First-principles data

According to DFT (PBEsol), NbTaCN (P3m1, no. 156) (4/4 SL) has a ΔE_f of -0.94 eV per atom.

According to PBE0@PBE, a sheet of HfSe2 (two layers, parallel, Se over Hf) has a theoretical band gap of 1.78 eV.

At the PBE+D3(BJ) level, a 2D slab of Sb2Se2Te (bilayer, parallel stacking, Se over Te) shows an adhesion energy between the two layers of 0.424 J m-2.

According to EAM (force field), Cu2Ni2PtCo (P3m1, no. 156) (1/1 SL) has a bulk modulus B_0 of 155 GPa.

At the PBE+D3(BJ) level, 6R-TaSe2 (R3m, no. 160) shows a N(E) within ~0.4 eV of E_F of 0.539 states/eV per atom.

According to optB86b-vdW, a 2D slab of WSeTe (2L, θ = 0°, Te-over-hollow registry) (remark: doubtful) has an E_vac − E_VBM of 5.47 eV.

At the DFT (PBEsol) level, ZrHfGeSiO8 (I-4, no. 82) (1/1 SL) (remark: doubtful) shows a hole effective mass (harmonic mean over directions) of 1.489 m_0.

At the DFT-LDA level, a 2D slab of ordered InSe0.5S0.5 (bilayer, parallel stacking, S over Se) shows a theoretical E_g^dir of 1.189 eV.

At the r2SCAN+rVV10 level, SnAuY (P6_3mc, no. 186) shows a theoretical band gap of 0.00 eV.

At the r2SCAN meta-GGA level, Zn6SSe5 (Cm) shows an avg. distance from Zn to its 4 NNs of 2.433 angstrom.

According to MACE-MPA-0 (machine-learned potential), NiCoSi2Ge2 (R3m, no. 160) (4/4 SL) has a ΔE_f of -0.28 eV per atom.

At the Stillinger-Weber (force field) level, HgCdSTe (R3m, no. 160) shows a mean atomic volume of 29.0 A^3/atom.

According to HSE06@PBE, a 2D slab of AsSbSe2Te (2L, θ = 180°, Se atop Te) (remark: doubtful) has a theoretical E_g^dir of 0.876 eV.

According to DFT (PBE), LaSrGe4 (P6/mmm, no. 191) (1/1 SL) has a N(E) within ~0.4 eV of E_F of 0.493 states/eV per atom.

According to DFT (PBE), BaSrPt2As2 (P-3m1) (3 + 3 superlattice) (remark: doubtful: differences from other cells or methods may come from unequal k-meshes, smearings or other settings) has a N(E) within ~0.4 eV of E_F of 0.559 states/eV per atom.

At the SCAN level, TaWCN (Pmm2) (remark: doubtful: it includes the strain energy of another functional's geometry) shows a ΔE_f of -0.67 eV per atom.

At the DFT (PBEsol) level, orthorhombic PtSi (Pnma, no. 62) shows a ΔE_f of -0.74 eV per atom. In the lab, PtSi (Pnma) shows a formation enthalpy of -120 kJ/mol, or -0.62 eV/atom (298.15 K).

At the PBE+D3(BJ) level, a sheet of TaS2 (two layers, turned 180°, S over Ta) shows a N(E) within ~0.2 eV of E_F of 0.749 states/eV per atom and an adhesion energy between the two layers of 0.501 J m-2.

According to DFT (PBEsol), Mn2NiCuBiSb (Pmm2) (1 + 1 superlattice) has a ΔE_f of 0.10 eV per atom.

According to PET-MAD-S 1.6 (machine-learned potential), Ti2Ta2Si3Ge (Pmmm, no. 47) (1/1 SL) has a mean atomic volume of 15.4 A^3/atom.

According to r2SCAN+rVV10, Ti2ZrHfN4 (Cm, no. 8) (1/1 SL) has a N(E) within ~0.4 eV of E_F of 0.387 states/eV per atom.

At the r2SCAN meta-GGA level, CdLaLiSb2 (Pmmm, no. 47) shows a N(E) within ~0.4 eV of E_F of 0.354 states/eV per atom.

At the PBE+D3(BJ) level, SbSI (Pnma, no. 62) shows an a of 8.433 angstrom, a lattice constant b of 4.056 angstrom, a unit-cell edge length c of 10.10 angstrom, a calculated density of 5.395 g/cm^3, an avg. NN distance r_NN of 2.711 angstrom and an avg. distance from Sb to its 3 NNs of 2.626 angstrom. Measurements on it find a = 8.49, b = 4.16, c = 10.1 Å (diffraction, on the paper's own axes) and a density of 5.33 g/cm³ (308 K, X-ray).

At the DFT-LDA level, SnTaBa2O6 (R-3m, no. 166) (2/2 SL) shows a theoretical band gap of 0.00 eV.

At the DFT-LDA level, a 2D slab of MoS2 shows an E_vac − E_VBM of 6.16 eV.

At the DFT (PBEsol) level, HfIn (Pnma) shows an a of 7.536 angstrom, a lattice constant b of 4.086 angstrom, a unit-cell edge length c of 5.687 angstrom, a calculated density of 11.13 g/cm^3, an avg. NN distance r_NN of 2.826 angstrom and an avg. distance from Hf to its 7 NNs of 2.988 angstrom.

According to DFT (PBEsol), Cu4CoNiSn2 (Amm2) (1 + 1 superlattice) has a N(E) within ~0.4 eV of E_F of 0.585 states/eV per atom.

According to DFT-LDA, ordered Zr0.5Ti0.5Se2 (P-3m1, no. 164) has a ΔE_f of -1.26 eV per atom.

According to PBE+D3(BJ), a 2D slab of ZrSSe has an E_vac − E_VBM of 5.79 eV.

At the SCAN level, PbSi2Ge3 (Imm2) (remark: doubtful: it includes the strain energy of another functional's geometry) shows a ΔE_f of 0.13 eV per atom.

According to DFT (PBE), TaScO4 (Cmmm, no. 65) has a calculated density of 6.580 g/cm^3, an avg. NN distance r_NN of 2.013 angstrom, an a of 6.720 angstrom, a lattice constant b of 6.940 angstrom, a unit-cell edge length c of 3.137 angstrom and an avg. distance from Ta to its 6 NNs of 2.013 angstrom.

At the optB88-vdW level, a sheet of WS2 (two layers, turned 180°, S over W) shows an E_vac − E_VBM of 5.57 eV.